DFT results

| Compound | Symmetry | System | Method | Remark | Result | observed |
|---|---|---|---|---|---|---|
| MoReS₄ | P3̄m1, No. 164 | 4 GPa | LDA | doubtful | DOS within ~0.4 eV of EF 0.431 states/eV per atom | - |
| spinel CuTi₂S₄ | - | - | GFN1-xTB (tight binding) | - | DOS within ~0.4 eV of EF 1.014 states/eV per atom | - |
| bilayer iridate Sr₃Ir₂O₇ | Ccce, No. 68 | - | r2SCAN | doubtful | DOS within ~0.4 eV of EF 0.514 states/eV per atom | - |
| ordered Zr₀.₅Ti₀.₅Mo₂N₃ | P3̄m1, No. 164 | - | PW91 | - | DOS within ~0.4 eV of EF 0.390 states/eV per atom | - |
| ordered Ta₀.₅Nb₀.₅N | P3m1, No. 156 | -1% strain applied along the [112̄0] axis | PBEsol | - | DOS within ~0.4 eV of EF 0.187 states/eV per atom; strain energy 1.903 meV per atom; σ_uniaxial (tensile > 0) -5.564 GPa | - |
| TiV₂NbO₈ | Pmmm, No. 47 | - | PBE | - | DOS within ~0.4 eV of EF 0.491 states/eV per atom; spin polarisation of the electronic states near the Fermi level 78.08 %; highest spin magnetic moment among all atomic sites 1.302 μ_B | - |
| TaNbS₅ | Imma, No. 74 | 2 GPa | PW91 | doubtful: the average over energy may be far from the value at the Fermi level itself, and can even change the other way | DOS within ~0.4 eV of EF 0.421 states/eV per atom | - |
| FePt₃ | P4/mmm, No. 123 | (001)-plane biaxial strain: +2.25%, cell clamped out of plane | LAK | - | DOS within ~0.4 eV of EF 0.678 states/eV per atom; highest spin magnetic moment among all atomic sites 3.658 μ_B | unstrained FePt3 (Pm-3m): ordered moment = 3.3 μB (for Fe, neutron diffraction) |
| NbWSe₄ | P3̄m1, No. 164 | in the NbWS₄ lattice | SCAN | doubtful | DOS within ~0.4 eV of EF 0.379 states/eV per atom | - |
| RuCo₂NiSi₈ | Cmmm, No. 65 | 2.5 GPa | PBEsol | - | DOS within ~0.4 eV of EF 0.320 states/eV per atom | - |
| Pt₃NiSi₄ | Cmc2₁, No. 36 | - | PW91 | - | DOS within ~0.4 eV of EF 0.258 states/eV per atom | - |
| Zr₄Co₇Ge₆ | Im3̄m, No. 229 | +0.5% strain applied along the [001] axis | PBE | - | DOS within ~0.4 eV of EF 0.536 states/eV per atom; strain energy 0.250 meV per atom; σ_uniaxial (tensile > 0) 1.088 GPa | - |
| C14 Laves phase TiFe₂ | P6₃/mmc, No. 194 | - | PBE | doubtful | DOS within ~0.4 eV of EF 1.109 states/eV per atom; spin polarisation of the electronic states near the Fermi level -7.80 %; highest spin magnetic moment among all atomic sites 1.558 μ_B | ordered moment = 1.4 μB (for Fe, the largest, on the 6h site, at 4 K) |
| MoCoAl₁₀ | R3̄, No. 148 | (0001)-plane biaxial strain: +2.4% | PBEsol | - | DOS within ~0.4 eV of EF 0.469 states/eV per atom; strain energy 9.085 meV per atom; average in-plane stress (tensile positive) 3.899 GPa | - |
| Nb₇MoN₈ | Pmm2, No. 25 | (010)-plane biaxial strain: +1.6% | rev-vdW-DF2 | - | DOS within ~0.4 eV of EF 0.246 states/eV per atom | - |
| TaSi3C4 | P3m1 | +0.8% uniaxial strain along [11-20] | PBE | - | DOS within ~0.4 eV of EF 0.150 states/eV per atom | - |
| TaZrTi₂Si₈ | Amm2, No. 38 | - | PBEsol | - | DOS within ~0.4 eV of EF 0.344 states/eV per atom | - |
| Hf₂Ti₃VN₆ | Cm, No. 8 | - | r2SCAN | - | DOS within ~0.4 eV of EF 0.388 states/eV per atom | - |
| Sc₃HfIr₈ | R3m, No. 160 | - | r2SCAN | - | DOS within ~0.4 eV of EF 0.732 states/eV per atom | - |
| Zr₄W₃N₇ | C2/m, No. 12 | in the Zr₄Nb₃N₇ lattice | PBEsol | - | DOS within ~0.4 eV of EF 0.272 states/eV per atom | - |
| Co4N | Pm-3m | spins ferromagnetic | r2SCAN | - | DOS within ~0.4 eV of EF 0.872 states/eV per atom; spin polarisation of the electronic states near the Fermi level -77.87 %; highest spin magnetic moment among all atomic sites 2.073 μ_B | Co4N (Pm-3m): ordered moment = 1.43 μB (film, for Co, 300 K, XMCD) |
| tetragonal Mo5Si3 | I4/mcm | - | r2SCAN | - | DOS within ~0.4 eV of EF 0.594 states/eV per atom | - |
| ordered MoReS₂.₅Se₁.₅ | Pm, No. 6 | +1.6% strain applied along the [010] axis | LDA | doubtful | DOS within ~0.4 eV of EF 0.456 states/eV per atom | - |
| Ti₃MoS₇Se | P3m1, No. 156 | +3.6% strain applied along the [112̄0] axis | PBE+D3(BJ) | doubtful | DOS within ~0.4 eV of EF 0.335 states/eV per atom | - |